DFT results

## AlInLi2Te4 (#82)
G0W0 from r2SCAN (with r2SCAN's spin-orbit coupling added) results
calculated smallest direct gap from G0W0 with spin-orbit coupling: 2.97 eV
calculated ΔE_g (direct minus fundamental, SOC-corrected G0W0): 0.06 eV

## Zn2SrO3 (#36), temperature: 300, grain: 20
Boltzmann equation in r2SCAN results
Tr(κ_L)/3 at 300 K from DFT (r2SCAN) and the Boltzmann transport equation: 4.42 W/m-K
r2SCAN BTE phonon thermal conductivity κ_ph in the direction of poorest heat conduction at 300 K: 3.40 W/m-K
r2SCAN Boltzmann-transport lattice thermal conductivity anisotropy (highest/lowest direction) at 300 K: 1.57
average phonon linewidth-to-frequency ratio at 300 K from the Boltzmann transport equation with r2SCAN: 2.35 %
off-diagonal fraction κ_OD/κ_L at 300 K (BTE, r2SCAN): 5.70 %
direction-averaged κ_L (r2SCAN, 300 K, 20 nm grains): 2.38 W/m-K

## dilithium chromate (#31)
HSE06 with independent particles results
constringence from HSE06 hybrid-functional bands: 19.2
electronic contribution to the relative permittivity from HSE06 bands at the independent-particle level: 3.55
linear absorption coefficient at a wavelength of 193 nm from HSE06 hybrid-functional bands: 56.75 per μm

## CaLaMgSbO6 (P21)
r2SCANh results
calculated min. direct gap: 5.64 eV
theoretical density: 5.71 g cm⁻³

## In3Cu2La3 (#63)
r²SCAN results
modulus of rigidity: 23 GPa
elastic modulus (E): 62 GPa

## Tm5Ti3N8 (R-3m)
r²SCAN results
phonon-limited resistivity at 300 K along the most conductive direction (r2SCAN, with any spin-orbit correction): 26.56 μΩ cm

## Zr2Y3N4 (#164)
r2SCAN, from the optical spectrum results
conduction-electron plasma energy: 2.84 eV

## langbeinite-type W3Mg2Cs2O12
r²SCAN results
theoretical density: 5.41 g cm⁻³
energy relative to competing phases: -2 meV per atom
cohesive energy of the solid: 5.86 eV atom⁻¹

## Nd3PbO6 (#148), temperature: 300, mass of: Pb, mass: 88.9
Boltzmann equation in r2SCAN, with Pb's mass set to 88.9 results
relative coherence contribution to the lattice thermal conductivity at 300 K (BTE, r2SCAN, one element's mass changed): 8.44 %
Γ_4ph/Γ_total of heat-carrying phonons at 300 K (r2SCAN, BTE, mass of one element changed): 5.3 %
mean free path Λ_50 at which the normalized cumulative κ_lat reaches 0.5 (r²SCAN BTE, one element's mass modified, T = 300 K): 76.6 nm
a-axis lattice thermal conductivity κ_lat at 300 K with mass substitution on one element (r2SCAN, phonon BTE): 4.72 W/m-K
b-axis lattice thermal conductivity at 300 K (BTE, r2SCAN) with the atomic mass of one element changed: 4.72 W/m-K
lattice thermal conductivity along the c axis at 300 K (BTE, r2SCAN, one element's mass modified): 4.95 W/m-K

## calcium gallium sulfide (#14)
HSE06 results
E_f: -1.24 eV atom⁻¹

## WZnN2 (#194)
r²SCAN results
volume: 9.8 A^3/atom

## NiVO4 (C2/m)
r²SCAN results
modulus of rigidity: 59 GPa
elastic modulus (E): 156 GPa

## Pr3Pt8Ga3 (C2/m)
r²SCAN results
theoretical density: 13.53 g cm⁻³
energy relative to competing phases: 15 meV per atom
DOS at the Fermi level: 0.35 per eV per atom

## MnNiP2O7 (#5)
r2SCAN+U, with HSE06's ε∞ results
static dielectric constant κ: 9.8

## Nb2CP (#194)
r²SCAN results
modulus of rigidity: 148 GPa
elastic modulus (E): 366 GPa

## Ba4Te2I3 (P-3m1)
vdW-DF-cx results
magnetic moment: 0.00 μB/atom

## Ni4Bi3LaO12 (#1)
Boltzmann equation in r2SCAN+U results
remark: without scattering by spins
ratio of κ_ph along the most conductive direction to that along the least conductive (300 K, Boltzmann equation, r²SCAN+U): 1.30
r2SCAN+U BTE phonon thermal conductivity κ_ph in the direction of poorest heat conduction at 300 K: 1.77 W/m-K
average κ_lat (r2SCAN+U, 300 K): 2.00 W/m-K

## AlW (#129)
the Boltzmann equation for a metal (on r2SCAN's electron-phonon coupling, with PBEsol's spin-orbit correction) results
electron MFP at 300 K (r²SCAN, incl. SOC correction if any): 8.4 nm
resistivity due to electron-phonon scattering at 300 K: 18.15 μΩ cm
300 K resistivity of 8-nm-wide square nanowires from r2SCAN, corrected for spin-orbit interaction where applicable: 30.3 μΩ cm
Drude relaxation time at 300 K (r2SCAN, with any spin-orbit correction): 14.0 fs
resistivity along the most resistive direction divided by that along the least resistive (r²SCAN, any spin-orbit correction included): 2.83
phonon-limited resistivity at 300 K along the most conductive direction (r2SCAN, with any spin-orbit correction): 14.24 μΩ cm

## β-calcium chromite
HSE06 results
calculated band gap: 4.68 eV

## NbCuK2S4 (#70)
an optimally tuned hybrid (PBE-based, with a spin-orbit correction) results
calculated smallest vertical gap minus fundamental gap at the optimally tuned hybrid level: 0.22 eV

## gallium monosulfide (#166)
Boltzmann equation in r2SCAN+rVV10 results
off-diagonal fraction κ_OD/κ_L at 300 K (BTE, r2SCAN): 0.23 %
r2SCAN Boltzmann-transport lattice thermal conductivity anisotropy (highest/lowest direction) at 300 K: 12.01
r2SCAN BTE phonon thermal conductivity κ_ph in the direction of poorest heat conduction at 300 K: 2.78 W/m-K
average phonon linewidth-to-frequency ratio at 300 K from the Boltzmann transport equation with r2SCAN: 0.53 %
Tr(κ_L)/3 at 300 K from DFT (r2SCAN) and the Boltzmann transport equation: 23.15 W/m-K
orientationally averaged lattice contribution to the thermal conductivity for a crystallite size of 20 nm at 300 K (vdW-corrected r2SCAN): 4.74 W/m-K
measured: GaS (P63/mmc): thermal conductivity = 10 W/(m K) (single crystal, in the basal plane, 295 K, steady-state heat flow)

## PdGe2(011) slab (#58)
r2SCAN+rVV10 results
work function φ: 4.62 eV

## Bi3Ga4As (#215)
r2SCAN+rVV10 results
remark: only rough, in a semimetal
second-highest principal plasma energy divided by the highest: 1

## AlV5C2(121) slab (#71)
r²SCAN results
work function φ: 4.23 eV